DFT results

Compound  Symmetry  Theory  Result  measured
ordered AlSb₀.₂₅As₀.₇₅  P4̄3m  DD-RSH-CAM with spin-orbit coupling  calculated excess of the least direct gap over the band gap by DD-RSH-CAM 0.00 eV  -
Li₄CuGa₂SbS₈(102) surface  P4̄2m  r2SCAN+rVV10  surface energy 0.7 J/m²  -
ordered Mg₀.₂₅Zn₀.₇₅Te  I4̄2m  DFT-HSE06  calculated least direct gap 2.45 eV; calculated band gap with spin-orbit coupling 2.15 eV  Mg0.25Zn0.75Te (alloy, F-43m): band gap 2.4 eV (UV-vis-NIR transmittance)
Cr₂VBO₆  Pnma  DFT-r2SCAN  volume 9 Å³ per atom  -